Computed values

formula	symmetry	case	method	remark	computed E$_g$ [eV]	experimental value
CoVSi	F$\bar{4}$3m, cubic	-2% (001) biaxial strain	r²SCAN0	doubtful: the run may have ended in a false, metastable or unconverged electronic or spin state	2.10	-
Co$_4$NbTi	Pmma, orthorhombic	-	r2SCAN meta-GGA	doubtful	0.00	-
ScInZn$_4$O$_7$	P6$_3$/mmc, hexagonal	+3% (0001) biaxial strain	GGA-PBEsol	-	1.26	-
Al$_2$Zn$_2$O$_5$	P6$_3$/mmc, hexagonal	under 4 GPa	GGA-PBEsol	-	2.14	-
TiCaO$_2$S	P4/mmm, tetragonal	same cell size and shape as CaTiO$_2$Se	GGA-PBE	-	0.80	-
rock-salt InAs	Fm$\bar{3}$m, cubic	-	PBEsol+SOC	-	0.00	InAs (F-43m): band gap 0.41 eV (12 K, photoluminescence)
NiFeO$_2$	R$\bar{3}$m, rhombohedral	-	GGA-PBE	-	0.00	-
AlScN$_2$	P3m1, trigonal	-	HSE06 hybrid DFT	-	4.53	-
Cd$_2$SSe	Pmn2$_1$, orthorhombic	same cell size and shape as Sn$_2$SSe	TPSS	doubtful: the gap is so narrow that the bands may be crossed or inverted	0.13	-
AgAu3O2	R-3m	-	GW (G₀W₀@PBE)	-	1.57	-
GaCuSSe	Cc, monoclinic	under 4 GPa	GGA-PBE	-	0.79	GaCuSSe (I-42d) at ambient pressure: optical gap 1.92 eV (absorption)
CuCo	P$\bar{6}$m2, hexagonal	+1% [11$\bar{2}$0] uniaxial strain	RPBE	-	0.00	-
ScInSTe$_2$	-	freestanding sheet	HSEsol	-	0.76	-
MgCdCl4	-	2D form	HSE06 hybrid DFT	-	5.85	-
CsRbAuInCl6	F-43m	on the lattice of CsRbAgInCl6	GGA-PBEsol	-	0.00	-
GaSe	-	freestanding sheet	DFT-LDA	-	2.17	-
BiHfBaNaO$_6$	F$\bar{4}$3m, cubic	-	HSE06@PBE	-	3.21	-
Cu3TaAs2I2	Cmm2	-	GGA-PBEsol	-	0.42	-
AlGa$_2$N$_3$	Cm, monoclinic	+1.5% (001) biaxial strain	HSE06@PBE	-	3.69	AlGa2N3 (alloy, P63mc): band gap 4.09 eV (film, photoluminescence peak)
NbTaTl$_2$S$_5$O	Pmmm, orthorhombic	under 1 GPa	GGA-PBEsol	-	0.00	-
Mo$_3$WN$_4$	P$\bar{3}$m1, trigonal	+1.5% (0001) biaxial strain	optB88-vdW	-	0.00	-
Nb$_4$TaN$_5$	R$\bar{3}$m, rhombohedral	under 8 GPa	DFT-LDA	-	0.00	-
Ba$_3$P$_6$N$_8$O$_6$	P$\bar{3}$, trigonal	+1.5% shear, axes [1$\bar{1}$00] and [11$\bar{2}$0]	HSE06@PBE	-	6.00	-
Ga$_3$In$_3$S$_2$Se$_4$	Cm, monoclinic	-1% [100] uniaxial strain	HSE06@PBE	-	1.37	-
Hg4S2SeTe	P3m1	on the lattice of Cd4S2SeTe	HSE06 hybrid DFT	-	0.00	-
SnRbCsI$_6$	F$\bar{4}$3m, cubic	+1.5% [111] uniaxial strain	GGA-PBEsol	-	0.00	-
Mo$_2$W$_3$Nb	Amm2, orthorhombic	+1.5% [010] uniaxial strain	r2SCAN meta-GGA	-	0.00	-
Sn2Ge2SSe3	Pm	+2.4% biaxial strain in the (001) plane, other dimensions held	rev-vdW-DF2	-	0.70	-
zinc-blende CdSe	F-43m	+2% biaxial strain in the (001) plane, other dimensions held	r²SCAN+rVV10	-	0.87	unstrained CdSe (sphalerite, F-43m): band gap 1.7 eV (300 K, direct)
PbSnCl4	R-3m	-3.6% biaxial strain in the (11-20) plane, other dimensions held	PBE0@PBE	-	4.44	-
In2AlAsSb2	P3m1	on the lattice of Ga2AlAsSb2	r2SCAN meta-GGA	-	0.15	-
chalcopyrite InAgS$_2$	I$\bar{4}$2d, tetragonal	-	rev-vdW-DF2	-	0.21	band gap 1.9 eV (chalcopyrite, direct, at unspecified low temperature, electroreflectance)